DFT results

* ordered In₀.₇₅Ga₀.₂₅Se₀.₅S₀.₅ in R3m, uniaxial [11-20] strain of +3%: PET-OMat-S+D3(BJ) (machine-learned potential) atomic volume 26.8 Å³ per atom
* Cu2SiSTeSe in P21: DFT-PBEsol atomic volume 20.6 Å³ per atom
* BaMg₅P₄ in P-3m1: SG4 bulk elastic modulus 60 GPa
* Ag₂CdS₂Se₂Si in Pc: DFT-r2SCAN atomic volume 23.9 Å³ per atom
* LuPt2Si2 in I4/mmm: DFT-HSE06 theoretical band gap Eg 0.00 eV
* PSbSiZn in I2₁2₁2₁: DFT-HSE06 theoretical smallest direct gap 1.105 eV
* CuOSSc in R-3m: DFT-PBEsol conduction-band effective mass 1.31 m₀
* monoclinic Ba₂BiO₆Ta, biaxially strained by +3% in the (100) plane: DFT-HSE06 theoretical band gap Eg 3.48 eV; vs experiment: Ba2BiO6Ta (R-3): band gap 3.2 eV (film, 40 nm, optical absorption)
* ordered In₀.₂Al₀.₈P₀.₈Sb₀.₂ in R3m: optB86b-vdW (remark: doubtful: it includes the strain energy of another functional's geometry) formation energy -0.41 eV atom⁻¹
* TiTa2Ru in F-43m, at 9 GPa: AM05 DOS near EF (about ±0.2 eV) 0.958 states/eV per atom, Fermi-surface average of vF 4.711 10⁵ m/s
* AlCa₂O₄ in I4/mmm: DFT-PBEsol atomic volume 11.4 Å³ per atom
* 2H-AlCuO₂, biaxially strained by +1% in the (11-20) plane: DFT-PBEsol theoretical band gap Eg 1.77 eV
* AlSSi in R-3m: r²SCAN+rVV10 (remark: doubtful) κph ∥ c at 300 K 3.474 W/m-K
* InAuNiSn in P3m1, -0.75% biaxial strain in the (11-20) plane: HSEsol+SOC (remark: doubtful) elastic strain energy 1.035 meV per atom
* Cl₂Cs₂F₄Ti in C2/m, biaxially strained by -0.8% in the (001) plane: DFT-PBEsol static k value 5.9
* In4AlGaAs4Sb2 in P1: rev-vdW-DF2 (remark: doubtful: it includes the strain energy of another functional's geometry) formation energy -0.18 eV atom⁻¹
* Ba4Po3Te in Pm-3m: DFT-HSE06 theoretical band gap Eg 2.12 eV
* Ba₂BiF₂SbZn₂ in P4mm: DFT-r2SCAN atomic volume 24.7 Å³ per atom
* La₂RhSe in P4/mmm: MACE-MPA-0 (machine-learned potential) bulk elastic modulus 64 GPa
* vacancy-ordered double perovskite Cs2ZrBr6 in Fm-3m: DFT-PBEsol formation energy -1.83 eV atom⁻¹; vs experiment: formation enthalpy -1665 kJ/mol, or -1.917 eV/atom (298 K)
* As₂BeCdP₂Sr₄ in Pm: DFT-r2SCAN (remark: without LO-TO splitting) highest optical phonon frequency at Γ 628 1/cm
* ordered In₀.₂₅Ga₀.₅Al₀.₂₅Sb in I-4: r²SCAN0 theoretical smallest direct gap 1.716 eV
* Au₂Ir₂Ni in R-3m: DFT-PBEsol Debye characteristic temperature from elastic data 304.7 K
* Sr2AlNbO6 in Fm-3m, +4.5% uniaxial strain along [111]: PET-MAD-S 1.6+D3(BJ) (machine-learned potential) elastic strain energy 20.81 meV per atom, tension-positive uniaxial stress 12.48 GPa
* BaSrF2 in R-3m: HSE12s atomic volume 28.4 Å³ per atom
* HfSe₂SnTe₂ in C2/m, biaxially strained by +1% in the (100) plane: rVV10 d_max from Sn to its first coordination shell 3.027 Å, perpendicular strain ε⊥ along the (100) normal -1.116 %
* CuW in P4/mmm: RPA@r²SCAN formation energy 0.41 eV atom⁻¹
* C₃NbTa₅ in Cm: PET-OMAD-S (machine-learned potential) transverse elastic wave velocity in the polycrystal 3.097 km/s, Debye characteristic temperature from elastic data 429.8 K
* Ag₂Cs₂HfSe₄ in C222: EV93 hole eff. mass (directional harmonic avg.) 0.878 m₀
* BCaN₃Sr₂ in P4/mmm: r²SCANh theoretical smallest direct gap 1.789 eV
* Al₂Mn₃Nb in P4/mmm, at the lattice parameters of HfAl₂Mn₃: DFT (LDA) (remark: doubtful: it relaxed to a cell whose proportions differ from the given one's by over 8%) DOS near EF (about ±0.2 eV) 0.948 states/eV per atom, spin polarization near EF -75.89 %, maximum local spin moment 1.756 μ_B
* HgPtTi in P4/nmm, applied [100]–[001] shear of +2.4%: r²SCAN+SOC DOS near EF (about ±0.2 eV) 0.779 states/eV per atom, elastic strain energy 1.019 meV per atom, τ 0.825 GPa